Formula & Symmetry & System & Theory & Remark & Result & measured \\
\hline
PtPd & P-3m1, #164 & constrained to the PdNi lattice & vdW-DF2 & - & density of electronic states g(E) within roughly 0.2 eV on either side of the Fermi level 1.942 states/eV per atom; mean Fermi velocity ⟨vF⟩ 2.674 10⁵ m/s & - \\
TaLi7O6 & R3, #146 & +0.5% (0001) biaxial strain & DFT (PBE) & - & atomic volume 9.5 Å³/atom & - \\
AgPt & P4/mmm, #123 & - & DFT (PBE) & - & single-crystal elastic constant C33 190.0 GPa; single-crystal elastic constant C44 49.94 GPa & - \\
Bi2TiFeO6 & Amm2 & - & LAK & - & magnetic moment per atom 0.40 μ_B/atom & - \\
MnMgK2F6 & P4/mmm, #123 & - & PBE+U & - & formation energy from the elements -3.30 eV per atom & - \\
Al2YLaO6 & Imm2, #44 & - & MACE-MPA-0 (machine-learned potential) & - & atomic volume 10.8 Å³/atom & - \\
Al2WTi & P4/mmm, #123 & - & DFT (PBE) & - & softest optical mode frequency at q = 0 (negative if unstable) 110.0 cm⁻¹ & - \\
Li2CdZnF6 & R3 & -1.5% biaxial strain in the (11-20) plane & DFT (PBEsol) & - & elastic strain energy 1.635 meV/atom; ⟨σ∥⟩ (tension positive) -1.528 GPa & - \\
AlScYN3 & P3m1, #156 & - & DFT (r2SCAN) & - & calculated direct band gap 1.980 eV & - \\
Ni2GeSi & Pmn21 & +1% uniaxial strain along [100] & DFT (PBE) & - & calculated bandgap energy 0.00 eV & - \\
SnPdSc & F-43m, #216 & - & WC & - & density of electronic states g(E) within roughly 0.2 eV on either side of the Fermi level 0.950 states/eV per atom; mean Fermi velocity ⟨vF⟩ 3.322 10⁵ m/s & - \\
CuCo3WTa & R3m, #160 & -0.5% (0001) biaxial strain & DFT (LDA) & - & density of electronic states g(E) within roughly 0.2 eV on either side of the Fermi level 1.324 states/eV per atom; elastic strain energy 1.023 meV/atom; ⟨σ∥⟩ (tension positive) -2.681 GPa & - \\
wurtzite AlN & P6_3mc, #186 & - & AM05 & - & Debye temperature from elastic constants 916.9 K & Debye temperature 970 K (300 K) \\
Hg2GeSe4 & I-4, #82 & +1.5% (100) biaxial strain & HSE06@PBE & - & calculated bandgap energy 1.14 eV & unstrained Hg2GeSe4 (I-4): optical gap 1.17 eV (at an unstated temperature, by diffuse reflectance) \\
Ti3Nb3C4 & P-3m1 & - & DFT (PBEsol) & - & formation energy from the elements -0.60 eV per atom & - \\
Ru4Ge3Si & R3, #146 & - & PBE0 & doubtful: the step to a band edge, which was taken from another method's bands, may not hold here & calculated bandgap energy 1.27 eV & - \\